Computed values

Q: What does SevenNet-0 (machine-learned potential) give for tetragonal Ir$_{3}$Ge (I4/mcm, no. 140)?
A: The ΔH$_{f}$ is -0.06 eV/atom.

Task: estimate the DFT-HSE06 result for orthorhombic Ti$_{4}$N$_{3}$ (Cmmm, no. 65).
Answer: density of states within about 0.2 eV of the Fermi energy 0.396 states/eV per atom

Task: estimate the LDA+SOC result for Cd2AuAg (Fm-3m).
Answer: calculated band gap E$_{g}$ 0.00 eV

Q: What does rVV10 give for monoclinic gallium monotelluride (C2/m, no. 12) ([010] axis strained uniaxially by +4.5%)?
A: The volume per atom is 31.8 A^3/atom.
In experiments on unstrained GaTe (C2/m), the volume is 29.94 Å³/atom (diffraction).

Q: What does r²SCAN+SOC give for orthorhombic NbInPb (Cmcm, no. 63)?
A: The ΔH$_{f}$ is 0.18 eV/atom.

Q: What does mBEEF give for BaMgGa3 (I-4m2)?
A: The density of states within about 0.2 eV of the Fermi energy is 0.371 states/eV per atom.

Q: What does DFT-PBEsol give for rhombohedral Ca$_{2}$SbI (R$\bar{3}$m, no. 166)?
A: The calculated band gap E$_{g}$ is 1.01 eV.

Task: estimate the DFT-r2SCAN result for BaScLiSSe2 (Cmcm) (-1% biaxial strain in the (100) plane).
Answer: volume per atom 23.2 A^3/atom

Q: What does SevenNet-0 (machine-learned potential) give for rhombohedral Ba$_{2}$Ni (R$\bar{3}$m, no. 166)?
A: The volume per atom is 44.9 A^3/atom.

Q: What does MACE-MPA-0 (machine-learned potential) give for cubic ZrCuAuZn (F$\bar{4}$3m, no. 216)?
A: The Hill-averaged shear modulus G$_{H}$ is 22.78 GPa, the VRH Young's modulus is 64.28 GPa, the Poisson's ratio (Hill) is 0.411, the longitudinal wave velocity of the polycrystalline aggregate is 3.820 km/s, the S-wave velocity of the polycrystalline material is 1.487 km/s and the θ$_{D}$ from elastic constants is 195.9 K.

Q: What does DFT-r2SCAN give for orthorhombic BaCu$_{2}$HfS$_{4}$ (I222, no. 23)?
A: The distance from hafnium to the furthest atom in its first coordination sphere is 2.404 angstrom.

Q: What does DFT-r2SCAN give for trigonal Os$_{3}$As$_{2}$ (P$\bar{3}$m1, no. 164)?
A: The lowest optical phonon frequency at Γ (imaginary shown as negative) is 79.59 1/cm.